Calculated properties

InGaSSe [R3m, no. 160] | PBE+D3(BJ) | minimum optical phonon frequency ω_min at the Γ point (imaginary modes negative): 52.66 cm⁻¹
Cd4ZnSe5 [Cm, no. 8] | PBEsol | electron band mass: 0.06 mₑ
In2Ga2SbAs3 [Pm, no. 6] | PBE | energy relative to the composition-weighted average of InGaSb2 and InGaAs2 in their R3m forms: 21.10 meV/atom
In2GaSe3, 2D form | PBEsol | average nearest-neighbor distance: 2.545 angstrom | geometric thickness (center to center of the outermost atoms): 5.601 angstrom | lattice parameter along the a axis: 3.889 angstrom | lattice parameter b: 23.67 angstrom | avg. distance from Ga to its 4 NNs: 2.509 angstrom | avg. distance from In to its 4 NNs: 2.653 angstrom
alpha-PbO2-type germanium dioxide [Pbcn, no. 60], (100) facet, 4.3 Å film | PBEsol | valence band maximum below the vacuum level: 8.2 eV
WGeSi [P4/mmm, no. 123] | PBEsol | density of states N(E) averaged over approximately EF ± 0.4 eV: 0.203 states/eV per atom | Hill shear modulus: 169.6 GPa | VRH-averaged elastic modulus E: 401.6 GPa | c11: 388.0 GPa | c12: 133.3 GPa | c13: 100.5 GPa
NaCl-type tin arsenide, antimony replacing arsenic (Sb_As), 12.5% Sb | RPBE (remark: doubtful) | density of states N(E) averaged over approximately EF ± 0.4 eV: 0.415 states/eV per atom
AuCuSn2 [Pnnm, no. 58], (001) facet, 8.6 Å film | PBEsol | density of states N(E) averaged over approximately EF ± 0.2 eV: 0.363 states/eV per atom
ScGaN2 [P3m1, no. 156], (11-20) facet, 10.1 Å film | PBEsol | valence band maximum below the vacuum level: 4.4 eV
MgZnCl4 [C2/m, no. 12], 2D form, 2 layers | PBE+D3(BJ) | cleavage energy: 0.2 J/m^2
Na4IrO4 [I4/m], (001) surface, 7.0 Å film | PW91 | theoretical electronic band gap: 0.0 eV
Hf3S4Se2, 2D form | HSE06@PBE | valence band maximum below the vacuum level: 6.3 eV
B6As [R-3m], neutral O interstitial, 56-atom cell, As-rich | revTPSS (remark: doubtful: it includes the strain energy of another functional's geometry) | E_form: -1.1 eV
Hf8Al3Ge [P422, no. 89] | PBEsol | theoretical electronic band gap: 0.0 eV
PbCdTe2 [R-3m, no. 166] | r²SCAN+rVV10 | theoretical electronic band gap: 0.0 eV
SiSn [P-6m2], (0001) surface, 7.0 Å film, hydrogen-capped | PBEsol | electron affinity χ: 4.2 eV
IrO2 [Pa-3], In substituting for Ir, 1 in 8 | AM05 (remark: doubtful: it includes the strain energy of another functional's geometry) | ΔE_sub: -1.4 eV
PtPdSi2 [P2_1/m, no. 11], (010) facet, 3.6 Å film | vdW-DF-cx (remark: doubtful: it includes the strain energy of another functional's geometry) | surface energy σ: 1.6 J/m^2
Y3Au2 [P4/mbm, no. 127], (100) facet, 12.1 Å film | r2SCAN | density of states N(E) averaged over approximately EF ± 0.2 eV: 1.080 states/eV per atom
MgCdS2 [R-3m, no. 166] | PET-MAD-S 1.6 (machine-learned potential) | average volume per atom: 19 Å³ per atom
galena (PbS) [Fm-3m], (001) surface, 14.7 Å film | HSEsol | theoretical minimum direct band gap: 1.161 eV; vs experimental value: bulk PbS (rocksalt, Fm-3m): smallest direct gap = 0.41 eV (300 K)
chalcopyrite copper gallium diselenide, (110) facet, 8.0 Å film | HSE06+D3(BJ) | electron affinity χ: 3.9 eV; vs experimental value: CuGaSe2 (I-42d): electron affinity = 4 eV
PdNiSi2 [Pmn2_1, no. 31], neutral vacancy on the silicon sublattice (V_Si) (site 2 of 2), 32-atom cell | PBEsol | density of states N(E) averaged over approximately EF ± 0.4 eV: 0.274 states/eV per atom
Bi2Sb2S3Te3 [Cm, no. 8] | PBE+D3(BJ) (remark: doubtful: the gap is so narrow that the bands may be crossed or inverted) | theoretical minimum direct band gap: 0.119 eV
hexagonal graphite (carbon), 2D form, 1 layer | vdW-DF-cx (remark: doubtful) | E_vac − EF: 4.5 eV; vs experimental value: C (graphene monolayer, P63/mmc): work function = 4.4 eV (monolayer, UPS)
C2AsPTe, sheet | PBEsol | E_form: 0.8 eV/atom
SiGe [I-4m2, no. 119], under -0.8% of biaxial strain in the (001) plane | PBE | theoretical largest gap near EF: 0.431 eV | theoretical highest occupied to lowest unoccupied eigenvalue gap: 0.431 eV; vs experimental value: Si0.5Ge0.5 (alloy, amorphous): optical gap = 1.43 eV (film, hydrogenated a-Si,Ge:H, about 50 at.% Ge, magnetron sputtered, Tauc plot)
Ga2Al2P3N [Fmm2, no. 42] | PET-OMat-S (machine-learned potential) | bulk elastic modulus: 93 GPa
Th2CoN3 [Immm, no. 71], (100) facet, 7.0 Å film | r2SCAN (remark: doubtful) | maximum site-projected spin moment: 1.518 Bohr magnetons
WMoO6 [P4cc] | HSE06 | theoretical largest gap near EF: 1.935 eV | theoretical highest occupied to lowest unoccupied eigenvalue gap: 1.935 eV
In3Sb3SeS2Te6, 2D form | HSE06 (remark: doubtful) | electron affinity χ: 5.0 eV
Ba2SrZrTi2O9 [P-3m1, no. 164] | PBEsol | highest phonon frequency at q = 0 for the cell used in the calculation: 789.4 cm⁻¹